Simulation summary

With DFT (r2SCAN), we obtain for rhombohedral potassium niobium oxide (+1.5% uniaxial strain along [1-100]) a computed energy gap of 2.46 eV.
In the lab, Cd0.2Zn0.8Se (alloy, zincblende, F-43m) shows a band gap of 2.37 eV (film, 300 K, spectroscopic ellipsometry). With revM11, we obtain for CdZn4Se5 (R3m) (-1.5% biaxial strain in the (0001) plane) (remark: doubtful: the k-mesh, or the interpolation on it, may be too coarse) a computed energy gap of 7.70 eV.